We ran PBE+D3 on the (0001) surface plane of low quartz (silica) (5.5 Å thick layer) and found that its computed Eg is 3.54 eV. When bulk SiO2 (quartz, P3121) is measured, the band gap is 9.0 eV (approximate). When Ni2As (P-62m) is calculated with r²SCAN, the computed Eg is 0.00 eV. When a sheet of In4Te2SeS is calculated with GGA-PBE, the computed Eg is 1.27 eV. We ran PBE0@PBE on a (11-20) thin film of KO3Br (around 12 angstroms thick, outermost oxygen swapped out for selenium) and found that its computed Eg is 4.18 eV. We ran HSE06@PBE on the (100) surface plane of monoclinic Mg2ZnO3 (#12) (12.8 Å thick layer) and found that its computed Eg is 4.14 eV. We ran LDA on a nanosheet of ZnCo3Br8 and found that its computed Eg is 0.00 eV. We ran PBEsol+D3(BJ) on the (010) surface plane of orthorhombic Cd3SeTe2 (#44) (20.2 Å thick layer) and found that its computed Eg is 0.86 eV. We ran LAK on the (0001) surface plane of trigonal yttrium oxyfluoride (18.8 Å thick layer) and found that its computed Eg is 5.27 eV. In the lab, bulk YOF (R-3m) shows a band gap of 7.2 eV (powder). We ran HSE06@PBE on Cd3SSeTe (Imm2) and found that its computed Eg is 1.15 eV. We ran HSE06@PBE on the (010) surface plane of orthorhombic tantalum pentoxide (Ta2O5) (#59) (6.6 Å thick layer) and found that its computed Eg is 3.73 eV. When bulk Ta2O5 (phase not stated) is measured, the band gap is 4.2 eV (300 K). When the (11-20) surface plane of rhombohedral Ca2PI (#166) (8.6 Å thick layer) is calculated with r²SCAN, the computed Eg is 1.89 eV. When α-rubidium tetrafluoroaluminate (#127) is calculated with GGA-PBEsol, the computed Eg is 6.71 eV. We ran HSE06 on the (110) surface plane of rock-salt lead selenide (#225) (11.0 Å thick layer) and found that its computed Eg is 0.59 eV. In experiments on bulk PbSe (halite, Fm-3m), the band gap is 0.27 eV. When the (110) surface of HgZnO2 (Cmmm) (18.3 Å film) is calculated with r²SCAN, the computed Eg is 0.00 eV. When the (11-20) surface of KMgNiO6I (P312) (10.4 Å film) is calculated with HSE06, the computed Eg is 1.91 eV. We ran PBE+D3(BJ) on a nanosheet of rhombohedral CuZnAsBr (#160) (1 ML) and found that its computed Eg is 0.00 eV.